DFT results

Task: estimate the mBEEF result for Rh3InGaS2 (R-3m).
Answer: volume 16.8 Å³ per atom

Q: What does DFT (PBEsol) give for TaPt2Ni (Pmmn) (remark: without LO-TO splitting)?
A: The top optical phonon is 209 cm⁻¹.

Q: What does DFT (r2SCAN) give for the point defect Cr(V)^0 in V2Cr3 (I4/mmm) (25-atom simulation cell, V-rich chemical potentials)?
A: The defect formation energy is 0.27 eV.

Q: What does TM give for a (010)-oriented surface of Ca2GeS4 (Fddd) (12.1 Å slab)?
A: The electron affinity is 3.69 eV.

Task: estimate the DFT (PBEsol) result for the (11-20) surface of Hg3ZnSe2Te2 (R3m) (4.4 Å film).
Answer: surface energy 0.13 J/m²

Q: What does vdW-DF-cx give for RuRhZnSn (F-43m)?
A: The density of states within about 0.4 eV of the Fermi level is 0.366 states/eV per atom.

Task: estimate the DFT (PBEsol) result for a (111) slab of Ag3ZnIn8 (~11 Å thick, outermost In replaced by Ga) (remark: doubtful).
Answer: work function 4.16 eV

Q: What does WC give for the point defect V(La)^0 in double perovskite LiLa2SbO6 (40-atom host supercell)?
A: The net spin moment of the cell is 3 μB and the largest spin moment on one atom is 0.562 μB.

Task: estimate the WC result for the point defect Ta(Ti) in tialite (aluminum titanate) (1 out of 6) (remark: doubtful: it includes the strain energy of another functional's geometry).
Answer: substitution energy 1.88 eV

Q: What does DFT (PBEsol) give for a (11-20)-oriented surface of Ni7Cu2 (P-31m) (8.5 Å slab)?
A: The surface energy is 2.52 J/m².

Task: estimate the HISS result for the point defect V(O)^0 (site 2 of 3) in KCr3O8 (P-1) (36-atom host supercell).
Answer: computed widest gap near the Fermi level 2.725 eV, computed gap between filled and empty levels 2.725 eV, net spin moment of the cell 11 μB and largest spin moment on one atom 2.540 μB

Q: What does DFT (r2SCAN) give for TiNbRh6In4 (I4/mmm)?
A: The energy of formation is -0.56 eV per atom.

Q: What does DFT (PBEsol) give for BaZnSn (P63/mmc)?
A: The volume is 30.4 Å³ per atom.
Measurements on it find a volume of 31.37 Å³/atom (diffraction).

Task: estimate the MACE-MPA-0 (machine-learned potential) result for the point defect C(O) in geikielite (magnesium titanate) (R-3) (1 out of 24).
Answer: substitution energy 8.50 eV

Q: What does hybrid DFT (HSE06) give for the point defect V(Si)^0 in CaAg2GeSi (I4mm) (25 atoms per supercell, pure elements as reference) (remark: doubtful: it includes the strain energy of another functional's geometry)?
A: The defect formation energy is 1.00 eV.

Q: What does DFT (LDA) give for the point defect Bi(In) in L12 Ag3In (1 out of 8) (remark: doubtful)?
A: The density of states within about 0.4 eV of the Fermi level is 0.330 states/eV per atom.

Task: estimate the DFT (PBEsol) result for a (110) slab of IrCoAl2 (around 10 Å in thickness).
Answer: net moment 0.00 μB per atom

Q: What does DFT (PBEsol) give for a (111)-oriented surface of Hf2Ru6C (Fm-3m) (13.7 Å slab)?
A: The surface energy is 2.82 J/m².

Q: What does DFT (PBEsol) give for La2PtSi (P21/m)?
A: The mean distance from La to its 7 nearest neighbours is 3.159 Å.

Task: estimate the DFT (PBEsol) result for a (11-20)-oriented surface of YVN2 (P63/mmc) (4.6 Å slab).
Answer: work function 2.83 eV

Task: estimate the DFT (PBEsol) result for a (110)-oriented surface of Hf2TiNi (P4/mmm) (6.6 Å slab).
Answer: surface energy 1.93 J/m²

Q: What does MACE-MPA-0 (machine-learned potential) give for Co2GaGe2 (P-3m1)?
A: The bulk modulus is 146 GPa.

Q: What does DFT (r2SCAN) give for the point defect Au(K)^0 in RbKAuP (Ama2) (32 atoms per supercell, pure elements as reference)?
A: The defect formation energy is 0.73 eV.

Q: What does DFT (r2SCAN) give for Hf3TiV2Si4Ge2 (Pmm2)?
A: The volume is 15.8 Å³ per atom.

Q: What does DFT (r2SCAN) give for the (110) surface of Sc3RhNi2 (P4/mmm) (8.9 Å film)?
A: The work function is 3.76 eV.

Q: What does DFT (r2SCAN) give for the (110) surface of Fe5Co4 (I4/mmm) (11.9 Å film)?
A: The density of states within about 0.2 eV of the Fermi level is 0.532 states/eV per atom, the spin polarisation near the Fermi level is -55.60 % and the largest spin moment on one atom is 3.064 μB.

Task: estimate the DFT (LDA) result for a sheet of Mg2MnI6 (P-31m) (1 layer).
Answer: net moment 0.56 μB per atom

Task: estimate the hybrid DFT (HSE06) result for a (100)-oriented surface of W2RuNi (I4/mmm) (3.8 Å slab).
Answer: work function 4.30 eV

Task: estimate the hybrid DFT (HSE06) result for a (100)-oriented surface of Nb2Pd (Fmmm) (5.4 Å slab).
Answer: computed band gap 0.00 eV

Task: estimate the rVV10 result for a (010) film of TlF (about 9 Å thick, with Cs for the outermost Tl).
Answer: computed band gap 3.09 eV

Q: What does HSE03 give for Ti2TaSi5Ge (P1)?
A: The computed band gap is 0.00 eV.

Task: estimate the AM05 result for the point defect Al(Zn) (4-fold site) in Sr2Au4Zn3Ga (C222) (1 out of 9).
Answer: density of states within about 0.4 eV of the Fermi level 0.421 states/eV per atom